Simulation summary

BeSiN2 [Pmc21] by r2SCAN => volume 8.3 Å^3/atom; vs experiment: BeSiN2 (Pna21): volume = 8.36 Å³/atom (diffraction)
yttrium titanium tin oxide (Y2TiSnO6) [R-3] by r²SCAN+rVV10 => ΔE_f -3.23 eV per atom
Mo3S7 [Cmcm] by r²SCAN+rVV10 => ΔE_f -0.62 eV per atom
cobalt germanide (Co5Ge) [Cmmm] by r2SCAN => highest magnetic moment on any atom 1.82 μ_B, net magnetization 1.46 T, modulus of the electron spin polarization P(E_F) 44 %, energy change from FM to the most stable non-FM ordering 117 meV per magnetic atom
CsMoO3F [P-421m], (100) surface by PBEsol => surface formation energy 0.28 J/m2
ZnFeAuSe3 [Cm] by r²SCAN+rVV10 => magnetic moment per atom 0.00 μB/atom
LiMo2AsS3 [Pm] by r²SCAN+rVV10 => density 4.66 g/cm3, cohesive energy of the solid 4.58 eV per atom
tantalum niobium nickel phosphide (TaNb4Ni4P4) [I4/m] by r2SCAN => magnetic moment per atom 0.00 μB/atom
magnesium orthosilicate [Imma] by r2SCAN => compression modulus 177 GPa; vs experiment: Mg2SiO4 (olivine, Pnma): bulk modulus = 130 GPa (Voigt-Reuss-Hill average)
potassium lanthanum vanadium oxide (KLaV2O6) [C2] by r²SCAN+U => density 5.45 g/cm3, E_compound − E_competing phases 80 meV per atom
ordered W0.5Mo1.5N3 [P6322] by r2SCAN => ΔE_f -0.51 eV per atom
LaCu5Si [P-1] by r2SCAN => ΔE_f -0.27 eV per atom
FeSi3P5 [P1] by r²SCAN+rVV10 => ΔE_f -0.21 eV per atom
VSCl [Cc], transition: Curie by HSE06 fit to orders, Monte Carlo => T_C (HSE06, energy mapping) 161 K
CoPd5SiB [Pmc21] by r2SCAN => shear modulus G 47 GPa, modulus of elasticity 130 GPa
nickel technetium oxide (NiTcO3) [R3c] by r²SCAN+U => volume 10.4 Å^3/atom
V4SbTe3 [P63/mmc], (20-21) surface by r²SCAN+rVV10 => surface formation energy 0.89 J/m2
yttrium bismuth hafnium oxide (YBiHfO5) [Pbca] by r²SCAN+rVV10 => theoretical direct band gap 3.12 eV
MgGa2GeN4 [Cmc21] by r2SCAN => ΔE_f -0.67 eV per atom
orthorhombic cobalt ditelluride [Pnnm], double counting: fixed, bands: r2scan, kelvin: 600 by r²SCAN+DMFT at 600 K with a fixed double counting, paramagnetic => DMFT gap in the paramagnetic phase 0.0 eV, largest persistent on-site moment along one axis in the paramagnetic DMFT solution 0.58 μ_B, largest single-axis instantaneous local moment from dynamical mean-field theory 1.44 μ_B; vs experiment: CoTe2 (Pnnm): band gap = 0 eV (a metal, no gap)
scandium tantalum boride (ScTaB4) [Immm] by r2SCAN => magnetic moment per atom 0.00 μB/atom
tin molybdenum nitride (SnMoN) [P-1] by r²SCAN+rVV10 => density 6.51 g/cm3, E_compound − E_competing phases 90 meV per atom, cohesive energy of the solid 5.07 eV per atom, N(E_F) 0.24 per eV per atom
cesium manganese thallium antimonide (CsMn2TlSb2) [P4mm] by r²SCAN+rVV10 => volume 30.7 Å^3/atom
gadolinium ruthenium oxide (Gd2RuO5) [C2/m] by r2SCAN (remark: the magnetic order is undecided) => highest magnetic moment on any atom 6.87 μ_B, net magnetization 0.27 T, energy change from FM to the most stable non-FM ordering -7 meV per magnetic atom
Hg3As4O12Br2 [P-1] by r²SCAN+rVV10 => density 7.25 g/cm3, cohesive energy of the solid 3.54 eV per atom
NbMnFeAl intermetallic [F-43m], (110) surface by r2SCAN => surface formation energy 2.02 J/m2
Ni4Pd3Cu intermetallic [R-3m], double counting: fixed, bands: pbesol, kelvin: 600 by PBEsol+DMFT at 600 K with a fixed double counting, paramagnetic => DMFT gap in the paramagnetic phase 0.0 eV, mass renormalisation factor within DMFT 2.54, DMFT Sommerfeld coefficient per mole of formula units 142.3 mJ/(mol K²), largest persistent on-site moment along one axis in the paramagnetic DMFT solution 0.54 μ_B, largest single-axis instantaneous local moment from dynamical mean-field theory 1.05 μ_B
manganese osmium oxide (MnOs2O6) [C2/m], (021) surface by r2SCAN => surface formation energy 1.26 J/m2
CuCoInO4 [P1] by r²SCAN+U => density 6.22 g/cm3, N(E_F) 0.261 per eV per atom
Cs4SiTe4 [P-43m] by HSE06 => theoretical bandgap 2.21 eV
barium platinum oxide (BaPt2O5) [C2/c] by r2SCAN => volume 15.5 Å^3/atom
MgSc2WTe6 [C2/m] by r²SCAN+rVV10 (remark: the magnetic order is undecided) => highest magnetic moment on any atom 1.53 μ_B, net magnetization 0.08 T